crystal & symmetry & case & theory & remark & result & experimental value \\
\hline
ScInAlN3 & P3m1 & +2% biaxial strain in the (0001) plane, other dimensions held & PET-OMat-S (machine-learned potential) & - & energy relative to the unstrained cell 13.03 meV/atom; mean in-plane stress, positive in tension 9.067 GPa & - \\
Be1 Mg6 Se3 Te4 & R3m & - & PET-MAD-S 1.6 (machine-learned potential) & - & bulk modulus 42 GPa & - \\
O6 Sc2 Sr1 Zr1 & P$\bar{3}$m1 & - & PBEsol & - & formation energy -3.35 eV/atom & - \\
CrC & Fm-3m & +1.6% biaxial strain in the (110) plane, other dimensions held & r2SCAN & without LO-TO splitting & highest zone-center phonon frequency 409 cm-1 & - \\
L12 NbRh$_{3}$ & - & +1.5% biaxial strain in the (110) plane & r2SCAN & - & volume 14.8 Å³/atom & unstrained NbRh3 (Pm-3m): volume = 14.34 Å³/atom (diffraction) \\
Nb1 Sc2 Zn1 & P4/mmm & -1.2% biaxial strain in the (100) plane & r2SCAN & - & density of states within about 0.2 eV of the Fermi level 0.779 states/eV per atom; mean Fermi velocity 3.343 10⁵ m/s; energy relative to the unstrained cell 3.159 meV/atom; mean in-plane stress, positive in tension -2.203 GPa & - \\
Cd1 Mg2 O4 Zn1 & Cm & - & r2SCAN+D3(BJ)-ATM & - & mean electronic relative permittivity 3.649; long-wavelength refractive index (mean over directions) 1.910 & - \\
NaCuHgSnS4 & I-4 & - & PBE0 & - & calculated smallest direct gap 1.984 eV & - \\